Simulation summary

HSE06+D3 run on C26H10F2N4S2 [P-1, triclinic] finished: lattice constant a = 7.213 Å, lattice constant b = 7.864 Å, lattice constant c = 9.038 Å, density = 1.577 g/cm³, mean distance to the nearest neighbour = 1.216 Å, shortest distance from H to its first shell of neighbours = 1.080 Å [measured: a = 7.163, b = 7.947, c = 9.111 Å (single crystal, 294 K, single-crystal X-ray diffraction, on the paper's own axes)]
GGA-PBEsol run on IrTi7 [I4/mmm, tetragonal] finished: volume = 15.8 Å³/atom